r2SCAN gives a substitutional Hg impurity at the Tl site in KTlTe5 (Cm) (1 in every 4 substituted) a unit cell dimension a of 10.94 angstrom, a lattice parameter b of 9.115 angstrom, a lattice constant c of 5.613 angstrom, an average nearest-neighbor distance at the 9-coordinate dopant site of 3.570 angstrom and a relative change in mean atomic volume of -1.534 %.

r2SCAN predicts that a substitutional Ge impurity at the Sb site in ScSbO4 (I41md) (1 in every 4 substituted) has a unit cell dimension a of 6.644 angstrom, a lattice constant c of 6.346 angstrom, an average nearest-neighbor distance at the 6-coordinate dopant site of 1.939 angstrom and a relative change in mean atomic volume of -1.870 %.

r2SCAN+D3(BJ) gives a substitutional Te impurity at the Se site (site 3 of 3) in TiMo3S5Se3 (P3m1) (1 in every 9 substituted) a unit cell dimension a of 3.263 angstrom, a lattice constant c of 25.13 angstrom, an average nearest-neighbor distance at the 3-coordinate dopant site of 2.698 angstrom and a relative change in mean atomic volume of 1.070 %.

r2SCAN gives Au4In3Sn2Sb (P3m1) a unit cell dimension a of 4.548 angstrom and a lattice constant c of 13.33 angstrom.

r2SCAN gives a substitutional Pb impurity at the Sb site in A15 V3Sb (1 in every 8 substituted) a unit cell dimension a of 4.916 angstrom, an average nearest-neighbor distance at the 12-coordinate dopant site of 2.785 angstrom and a relative change in mean atomic volume of 0.679 %.

r2SCAN predicts that Y2CuS2Te2O14 (P-1) has a unit cell dimension a of 5.158 angstrom, a lattice parameter b of 7.832 angstrom, a lattice constant c of 8.117 angstrom, a volumetric mass density of 4.672 g/cm3, a mean nearest-neighbor separation of 1.731 angstrom and a mean Y–neighbor distance (8 nearest neighbors) of 2.385 angstrom. Experimentally, it has a = 5.165, b = 7.815, c = 8.101 Å (298 K, X-ray diffraction, on the paper's own axes).

r2SCAN gives InGa7As3Sb5 (Pm) a unit cell dimension a of 6.985 angstrom, a lattice parameter b of 4.234 angstrom and a lattice constant c of 14.72 angstrom.

r2SCAN predicts that YbCuSb2 (P4/nmm) has a unit cell dimension a of 4.326 angstrom, a lattice constant c of 9.724 angstrom, a volumetric mass density of 8.762 g/cm3, a mean nearest-neighbor separation of 2.873 angstrom and a shortest interatomic distance of 2.624 angstrom.